Computed values

silver chromium diselenide (AgCrSe2) [P6_3/mmc, no. 194]
functional: r2SCAN
mean atomic volume: 22.8 Å³/atom
expt.: AgCrSe2 (R3m): volume = 20.74 Å³/atom (300 K, diffraction)

Ho6WO12 [R-3]
functional: r2SCAN
effective mass of holes in the a–b plane: 2.6 m₀
hole mass parallel to the c-axis: 8.3 m₀